Calculated properties

Compound, Space group, Case, Method, Remark, Result, measured
ZrSn2, "I4/mcm, tetragonal", on the lattice of NbSn2, HSE06, -, softest optical mode frequency at q = 0 (negative if unstable) 64.81 1/cm, -
CaScTaPt2, "I-4m2, tetragonal", -, optB88-vdW, -, volume per atom 22 Å³/atom, -
Ta3NbMo2, "P4/mmm, tetragonal", -, optB88-vdW, -, enthalpy of formation -0.1 eV atom⁻¹, -
PdAuCu, "I4mm, tetragonal", -, GGA-PBEsol, -, electrical resistivity at 300 K 2 micro-ohm cm, -
tetragonal PbTiO3, -, -, MS-B86bl, doubtful: it relaxed to a cell whose proportions differ from the given one's by over 8%, volume per atom 14 Å³/atom, "volume = 12.66 Å³/atom (90 K, diffraction)"
Mo2PtRh, "Cmmm, orthorhombic", -, r²SCAN, -, D_calc 13.73 g/cm3; mean nearest-neighbour (NN) spacing 2.712 Å; unit cell dimension a 5.425 Å; length of lattice vector b 8.052 Å; c 2.713 Å; average distance from the Pt site to its 12 nearest neighbors 2.758 Å, -
ZrPt, "Pmma, orthorhombic", -, HSE06, -, enthalpy of formation -1.1 eV atom⁻¹, ZrPt (Cmcm): formation enthalpy = -190 kJ/mol
EuNiZnAl2, "I4mm, tetragonal", -, PET-OMat-S (machine-learned potential), -, arithmetic mean of the Voigt and Reuss shear moduli 32.13 GPa; Young's modulus (Voigt–Reuss–Hill average) 83.99 GPa; elastic stiffness coefficient c11 104.5 GPa; elastic stiffness coefficient c12 50.77 GPa; elastic stiffness coefficient c13 60.12 GPa; elastic stiffness coefficient c33 102.5 GPa, -
VPt2Se4Te2, "C2/m, monoclinic", -, r2SCAN+rVV10, -, softest optical mode frequency at q = 0 (negative if unstable) -63.03 1/cm, -
Ra2SrHf2O7, "I4/mmm, tetragonal", -, PET-MAD-S 1.6 (machine-learned potential), without LO-TO splitting, highest-frequency Γ mode without LO–TO splitting 744 1/cm, -
LiIrSe2, "R-3m, rhombohedral", -, BEEF-vdW, -, elastic stiffness coefficient c13 33.79 GPa; elastic stiffness coefficient c33 59.79 GPa; elastic stiffness coefficient c44 14.26 GPa; Hill-averaged Poisson ratio 0.313; polycrystalline longitudinal elastic wave velocity v_l 3.438 km s⁻¹; polycrystalline transverse sound velocity 1.795 km s⁻¹, -
BeMgCd2Te4, "P-42m, tetragonal", -0.8% biaxial strain in the (001) plane, DD-r2SCANH, -, calculated smallest direct gap 2.737 eV, -
Ti2TaGe6, "C222, orthorhombic", -, HSE06, -, D(E) averaged from about 0.2 eV below to about 0.2 eV above E_F 0.263 states/eV per atom, -
BaSr3H4P4, "Imm2, orthorhombic", -, GGA-PBEsol, -, softest optical mode frequency at q = 0 (negative if unstable) -393.1 1/cm, -
HfSiO4, I41/amd, +1.5% uniaxial strain along [001], HSE06+BSE, -, binding energy E_bind of the lowest momentum-direct exciton 1.003 eV; energy of the lowest optically active exciton 6.606 eV; index of refraction at 589 nm (excitons included) 2.017, -
Ca2CdSe3, "Immm, orthorhombic", -, r2SCAN+D3(BJ)-ATM, -, enthalpy of formation -1.5 eV atom⁻¹, -